Computed values

HSE run on tetragonal Cs2K2Mg4Sb3As (I4mm, no. 107) finished: cell volume per atom = 33.7 Å³ per atom
PET-OMat-S (machine-learned potential) run on orthorhombic ZrPtGe (Pnma, no. 62), biaxial ε∥ = -0.5%, (001) plane finished: cell volume per atom = 17.3 Å³ per atom; vs observed: unstrained ZrPtGe (Pnma): volume = 16.91 Å³/atom (295 K, diffraction)
GGA-PBEsol run on trigonal ordered Sc0.5Ga0.5N (P3m1, no. 156), 3 GPa finished: cell volume per atom = 12.6 Å³ per atom
HSE run on rhombohedral Mg2GaN (R-3m, no. 166) finished: formation energy per atom = -0.42 eV atom⁻¹
HISS run on rhombohedral GaIn3AlN5 (R3m, no. 160), ε_[11-20] = -1.5%, uniaxial finished: theoretical energy gap = 1.81 eV
rev-vdW-DF2 run on orthorhombic NbW2MoS8 (Pmm2, no. 25) finished: formation energy per atom = -1.04 eV atom⁻¹
r2SCAN+rVV10 run on monoclinic KMgSbBr2Cl4 (C2, no. 5) finished: theoretical energy gap = 3.47 eV
r²SCAN run on hexagonal Ti4PbSn (P-6m2, no. 187) (remark: doubtful: two programs disagree under PBEsol) finished: index of refraction n for 193 nm light = 1.939